{"formula": "hexagonal boron nitride", "case": "+1.5% [1-100] uniaxial strain, lateral dimensions fixed", "xc": "rev-vdW-DF2", "energy relative to the unstrained cell [meV/atom]": 5.284, "uniaxial stress, positive in tension [GPa]": 12.79}
{"formula": "ordered NbS1.5Se0.5", "case": "freestanding sheet", "xc": "PBEsol", "remark": "doubtful", "work function [eV]": 5.9}
{"formula": "KLaTi2O6", "sg": "No. 25", "xc": "PBE", "remark": "doubtful", "hole mass (harmonic mean over directions) [m_e]": 1.356}
{"formula": "Pb4CGe3", "sg": "Amm2", "xc": "LDA", "lowest optical phonon at the zone centre (negative if imaginary) [cm⁻¹]": 26.16}
{"formula": "ordered Cd0.5Zn0.5Se0.25S0.25Te0.5", "sg": "No. 156", "xc": "HSE06@PBE", "calculated smallest direct gap [eV]": 1.496}
{"formula": "ordered Co2In0.5Al0.5", "sg": "No. 187", "xc": "LDA", "density [g/cm³]": 8.734, "mean distance to the nearest neighbour [Å]": 2.359, "lattice constant a [Å]": 4.120, "lattice constant c [Å]": 4.883, "mean distance from the Al site to its 11 nearest neighbours [Å]": 2.536}
{"formula": "TlYS2", "sg": "No. 166", "xc": "PET-OMat-S (machine-learned potential)", "volume [Å³/atom]": 26}
{"formula": "Rh6B2Sn5", "sg": "P-62m", "case": "-0.8% uniaxial strain along [11-20]", "xc": "PBE", "density of states within about 0.4 eV of the Fermi level [states/eV per atom]": 0.308}
{"formula": "ordered Ge0.25Si0.75", "sg": "No. 115", "xc": "GW (G₀W₀@PBE)", "calculated band gap [eV]": 0.9}
{"formula": "ordered KTa0.5Nb0.5O3", "sg": "No. 25", "xc": "SevenNet-0 (machine-learned potential)", "volume [Å³/atom]": 13}
{"formula": "CaFCl", "sg": "P4/nmm", "case": "+1.5% biaxial strain in the (001) plane", "measured": "unstrained CaFCl (P4/nmm): volume 17.23 Å³/atom (diffraction)", "xc": "optB88-vdW", "volume [Å³/atom]": 17}
{"formula": "ordered W0.5Mo0.5S2", "sg": "No. 187", "case": "biaxial ε∥ = +3%, (0001) plane", "xc": "GFN1-xTB (tight binding)", "remark": "doubtful: it relaxed to a cell whose proportions differ from the given one's by over 8%", "mean electron mass [m_e]": 0.78}
{"formula": "Ga3AlN4", "sg": "P3m1", "case": "-0.5% biaxial strain in the (0001) plane", "xc": "LDA", "mean electron mass [m_e]": 0.23}
{"formula": "ZrTe2 (zirconium ditelluride)", "sg": "No. 164", "xc": "PBE+D3(BJ)", "resistivity times mean free path, ρλ (in the basal plane) [10⁻¹⁶ Ω m²]": 21.90, "resistivity times mean free path, ρλ (along c) [10⁻¹⁶ Ω m²]": 61.41}
{"formula": "RuNiAl2", "sg": "P4/mmm", "xc": "PET-OMat-S (machine-learned potential)", "bulk modulus [GPa]": 170}
{"formula": "SrZrO3", "sg": "R3m", "xc": "GW (G₀W₀@PBE)", "calculated band gap [eV]": 5.0}
{"formula": "In2GaSb2Bi", "sg": "No. 44", "case": "-4.5% [001] uniaxial strain, lateral dimensions fixed", "xc": "LDA", "remark": "doubtful", "energy relative to the unstrained cell [meV/atom]": 13.93}
{"formula": "SnGeO4", "sg": "Cmmm", "case": "+0.75% uniaxial strain along [010]", "xc": "r²SCAN", "volume [Å³/atom]": 11}
{"formula": "Cs2LiInI6", "sg": "No. 123", "case": "2 GPa", "xc": "PBEsol", "lattice constant a [Å]": 5.730, "lattice constant c [Å]": 11.28, "density [g/cm³]": 5.150, "mean distance to the nearest neighbour [Å]": 3.033, "shortest distance from Li to its first shell of neighbours [Å]": 2.862, "longest distance from Li to its first shell of neighbours [Å]": 2.865}
{"formula": "Y3ScCu4", "sg": "No. 229", "case": "biaxial ε∥ = -0.5%, (111) plane", "xc": "PBEsol", "volume [Å³/atom]": 19}
{"formula": "Ba2OI2", "sg": "No. 72", "xc": "PBE", "remark": "doubtful: it includes the strain energy of another functional's geometry", "energy of formation [eV/atom]": -2.3}
{"formula": "SrHF (strontium hydride fluoride)", "sg": "No. 216", "case": "biaxially strained by +1.5% in the (001) plane, cell otherwise fixed", "xc": "PBE", "energy relative to the unstrained cell [meV/atom]": 2.723, "mean in-plane stress, positive in tension [GPa]": 1.665}
{"formula": "ordered Ge0.4Si0.6", "sg": "No. 12", "case": "biaxial ε∥ = -2.4%, (001) plane", "xc": "PET-OMAD-S (machine-learned potential)", "volume [Å³/atom]": 20}
{"formula": "Sn2CO6", "sg": "No. 21", "xc": "LDA", "energy of formation [eV/atom]": -1.2}